PET-OMAD-S (machine-learned potential) run on Pb6Ir7Y4 (#229) finished: B0 = 133 GPa
TM run on ordered Hf0.2Ti0.8W (#123) finished: cell volume per atom = 16.3 A^3/atom
TASK run on ordered NiGe0.5Si0.5 (#129) (remark: doubtful) finished: electronic DOS in a window of about ±0.2 eV centered on the Fermi energy = 0.272 states/eV per atom
PET-MAD-S 1.6 (machine-learned potential) run on SrCu4CS (#187) finished: cell volume per atom = 17.0 A^3/atom
MACE-MPA-0 (machine-learned potential) run on ZnOsPd6 (P4/mmm) finished: frequency of the lowest Γ-point optical mode (negative values denote imaginary frequencies) = 89.12 cm-1
MACE-MPA-0 (machine-learned potential) run on Ir3Ta (#139) finished: polycrystalline shear modulus in the Voigt-Reuss-Hill approximation = 199.2 GPa, Hill-averaged Young's modulus = 507.3 GPa, elastic constant C11 = 581.3 GPa, elastic constant C12 = 284.6 GPa, elastic constant C13 = 263.9 GPa, elastic constant C33 = 572.6 GPa
HSE12s run on La5Cd2Sn (I4/mcm), -3.6% biaxial strain in the (001) plane finished: theoretical band-gap energy = 0.00 eV
SevenNet-0 (machine-learned potential) run on ordered Hf0.5Zr0.5IrCoIn (#115), ε_biax = -1.6% in the (001) plane finished: strain energy = 1.116 meV atom⁻¹, average in-plane stress (σxx + σyy)/2 (tensile > 0) = -0.683 GPa
DFT (PBEsol) run on ZnLaCa (#107) finished: electronic DOS in a window of about ±0.2 eV centered on the Fermi energy = 0.815 states/eV per atom, avg. Fermi velocity vF = 2.911 10⁵ m/s, polycrystalline shear modulus in the Voigt-Reuss-Hill approximation = 21.38 GPa, Hill-averaged Young's modulus = 52.53 GPa, elastic constant C11 = 58.59 GPa, elastic constant C12 = 15.68 GPa
v2-sregTM run on Ta2MgS4 (#44), pressurized to 8 GPa finished: theoretical band-gap energy = 0.19 eV
PET-OMat-S (machine-learned potential) run on MoGd2O6 (#121), pressurized to 4 GPa finished: cell volume per atom = 14.6 A^3/atom
DFT (PBEsol) run on GeBi2Se4 (#166) finished: electronic DOS in a window of about ±0.2 eV centered on the Fermi energy = 0.432 states/eV per atom
DFT (r2SCAN) run on ordered Zr0.5Ti0.5Ta6W (#202), uniaxial strain ε = +2% along [110] finished: theoretical density = 15.13 g cm⁻³, nearest-neighbor distance averaged over all atoms = 2.693 Å, minimum first-shell coordination distance d_min of W = 2.909 Å, longest center-to-vertex distance in the W coordination polyhedron = 3.001 Å, mean lateral strain ε_lat = -0.752 %
DFT (PBEsol) run on L12 triuranium silicide finished: cell volume per atom = 18.5 A^3/atom; vs measured: volume = 20.52 Å³/atom (diffraction)
DFT (r2SCAN) run on MoV4Ti (#65) finished: unit-cell parameter a = 4.290 Å, cell parameter along the b axis = 12.98 Å, cell length c = 3.057 Å, theoretical density = 6.780 g cm⁻³, nearest-neighbor distance averaged over all atoms = 2.558 Å
DFT (r2SCAN) run on RuRh2Ga3 (P4/mmm) finished: enthalpy of formation = -0.63 eV/atom